First-principles data

compound, symmetry, theory, remark, result, observed
Pb2Sn4BeCdTe8, Fmmm, r2SCAN, -, mass density 6.762 g/cm³; mean nearest-neighbour distance 2.961 angstrom; cell length a 8.883 angstrom; unit-cell edge length b 12.72 angstrom; c 17.67 angstrom; average Be-site bond length (6 nearest neighbors) 2.914 angstrom, -
tetragonal Hg1 Pb2 S1 Te2, I4/mmm, r2SCAN, -, mass density 7.717 g/cm³; mean nearest-neighbour distance 2.684 angstrom; cell length a 4.659 angstrom; c 17.89 angstrom; average Hg-site bond length (6 nearest neighbors) 3.110 angstrom, -
cubic C1 Mg1 Zr3, Pm-3m, r2SCAN, -, mass density 5.300 g/cm³; mean nearest-neighbour distance 2.489 angstrom; cell length a 4.597 angstrom; average C-site bond length (6 nearest neighbors) 2.298 angstrom, -
orthorhombic ordered SiAs0.5P0.5, Amm2, r2SCAN, -, mass density 3.903 g/cm³; mean nearest-neighbour distance 2.354 angstrom; cell length a 14.82 angstrom; unit-cell edge length b 4.936 angstrom; c 5.653 angstrom; average Si-site bond length (5 nearest neighbors) 2.483 angstrom, -
tetragonal ordered Hg0.2Mg0.8O, I4/mmm, r2SCAN, -, mass density 5.832 g/cm³; mean nearest-neighbour distance 2.077 angstrom; cell length a 3.101 angstrom; c 22.38 angstrom; average Hg-site bond length (6 nearest neighbors) 2.306 angstrom, -
2H-niobium(IV) sulfide, P63/mmc, r²SCAN+D3(BJ), doubtful: a label or description may not fit the structure that was computed, mass density 4.457 g/cm³; c 12.18 angstrom, "density = 4.41 g/cm³ (hexagonal), a = 3.31, c = 11.89 Å (2H, diffraction)"
orthorhombic cadmium diarsenide (CdAs2), Pna21, HSE06, -, mass density 5.272 g/cm³; mean nearest-neighbour distance 2.483 angstrom; cell length a 10.38 angstrom; unit-cell edge length b 5.704 angstrom; c 5.579 angstrom; average Cd-site bond length (4 nearest neighbors) 2.678 angstrom, CdAs2 (I4122): density = 5.86 g/cm³ (293 K)
triclinic Br1 Te1, P-1, r²SCAN+D3(BJ), -, mass density 5.191 g/cm³; mean nearest-neighbour distance 2.745 angstrom; cell length a 4.093 angstrom; unit-cell edge length b 7.550 angstrom; c 9.160 angstrom; avg. 1NN shell distance (Br site) 2.814 angstrom, -